DFT results

| Crystal | Space group | Theory | Quasi-particle gap from single-shot GW [eV] | measured |
|---|---|---|---|---|
| monoclinic LuYO4 | Cm | G0W0 from r2SCAN | 6.38 | - |
| hexagonal ordered W0.75Mo0.25Se2 | P-6m2 | G0W0 from r2SCAN | 1.38 | - |
| tetragonal MoLa2O6 | I-42m | G0W0 from r2SCAN | 5.79 | band gap 3.65 eV (powder, absorption edge from reflection spectrum) |
| KAgBi2O4 | C2/m | G0W0 from r2SCAN | 3.22 | - |